DFT results

Crystal; Symmetry; Theory; Remark; Result; experiment
barium hexafluoridorhodate(IV); R-3m; DFT-r2SCAN; -; computed Eg (direct) 0.39 eV; -
Ag2Ga3Cl13; P1; r2SCAN+rVV10; -; "ρ 2.99 g/cc; E_hull (compound itself excluded from the hull) 42 meV atom⁻¹; E_coh 2.88 eV atom⁻¹"; -
neodymium aluminum oxide; R-3c; DFT-r2SCAN; -; formation energy from the elements -3.60 eV atom⁻¹; formation enthalpy -1794.1 kJ/mol (perovskite, 298 K)
Lu5IrBi2; I4/mcm; DFT-r2SCAN; -; "ρ 11.75 g/cc; E_hull (compound itself excluded from the hull) 14 meV atom⁻¹; E_coh 4.98 eV atom⁻¹; electronic DOS g(EF) 0.25 per eV per atom"; -
Rb2K2O(O2); Cmmm; DFT-r2SCAN; -; formation energy from the elements -1.08 eV atom⁻¹; -
CaAl2SbSe4; P-3m1; r2SCAN+rVV10; the crystal is unstable; decomposition energy for Se(s) loss 0.87 eV per Se atom; -
Pt3Ga; I4/mcm; DFT-PBE; -; atomic volume 15.4 A^3/atom; Pt3Ga (P4/mbm): volume 14.76 Å³/atom (diffraction)
CoCrPO5; C2/c; a learned potential, on a structure that the potential relaxed and DFT didn't; -; "MLIP-relaxed volume (no DFT relaxation) 10.66 A^3/atom; MLFF formation energy E_form of the MLFF-optimised structure without DFT re-optimisation -2.228 eV atom⁻¹; energy relative to competing phases from a machine-learning potential, on a geometry optimized with the potential but not with DFT 3 meV atom⁻¹"; -